DFT results

According to optB86b-vdW, LaTe3 (space group Cmcm) has a volume per atom of 32.0 Å³/atom. According to r2SCAN, Li2La3Al9 intermetallic (space group Immm) has a volume per atom of 21.3 Å³/atom. At the r2SCAN level, La12Ni6Cd intermetallic (space group Im-3) shows a volume per atom of 28.0 Å³/atom. At the r2SCAN level, magnesium zinc nitride (Mg2ZnN2) (space group I4/mmm) shows a volume per atom of 11.9 Å³/atom. According to r²SCAN+rVV10, ordered Mg0.25Hg0.25Zn0.5Se (space group I-4) has a volume per atom of 24.8 Å³/atom. According to r²SCAN+rVV10, Cs4SiTe4 (space group P-43n) has a volume per atom of 47.5 Å³/atom. In the lab, Cs4SiTe4 (P-43n) shows a volume of 47.64 Å³/atom (293 K, diffraction). At the r²SCANh level, Zn8SbO5(BO3)2(OH)3 (space group P1) (no spin) shows a volume per atom of 12.2 Å³/atom. According to r2SCAN, strontium calcium cadmium oxide (SrCa2CdO4) (space group Cmmm) has a volume per atom of 14.4 Å³/atom. At the r2SCAN level, Y2MnIr3 intermetallic (space group P6_3/mmc) shows a volume per atom of 17.8 Å³/atom. At the r2SCAN level, NiZnGa intermetallic (space group Pnma) shows a volume per atom of 12.9 Å³/atom. At the r2SCAN level, platinum ruthenium nitride (Pt7RuN16) (space group R-3) shows a volume per atom of 9.4 Å³/atom. At the LDA level, niobium iridium germanide (NbIrGe) (space group Pnma) shows a volume per atom of 15.1 Å³/atom. As measured, it has a volume of 15.52 Å³/atom (diffraction). At the r²SCAN+rVV10 level, Na2HgSiTe4 (space group I-42m) shows a volume per atom of 29.3 Å³/atom. According to r2SCAN, lanthanum manganese silicide (LaMn2Si2) (space group I4/mmm) has a volume per atom of 18.5 Å³/atom. Experiment gives it a volume of 17.96 Å³/atom (diffraction). At the HSE06 level, barium zirconium niobium oxide (Ba6ZrNb4O18) (space group R-3m) shows a volume per atom of 14.4 Å³/atom. According to r2SCAN, tantalum gallium silicide (Ta5Ga2Si) (space group I4/mcm) has a volume per atom of 16.3 Å³/atom. At the r2SCAN level, Y3RuGa3 intermetallic (space group Cmcm) shows a volume per atom of 21.2 Å³/atom. According to r²SCANh, Al31Ge16BS16 (space group P2) has a volume per atom of 21.5 Å³/atom. According to vdW-DF-cx, NbHf8Te7Se32 (space group C2/m) has a volume per atom of 25.6 Å³/atom. According to r²SCANh, yttrium scandium iridium oxide (YSc17Ir6O36) (space group P1) has a volume per atom of 11.8 Å³/atom. According to optB86b-vdW, Pt17GeO36 (space group P-3m1) has a volume per atom of 11.7 Å³/atom. At the r²SCAN+rVV10 level, bismuth scandium telluride (BiSc3Te2) (space group Immm) shows a volume per atom of 25.7 Å³/atom. According to r²SCAN+U, Ca16AlMo15O48 (space group P-1) has a volume per atom of 11.9 Å³/atom. According to HSE06, Ti8YLa7Sb8O48 (space group P312) has a volume per atom of 13.4 Å³/atom.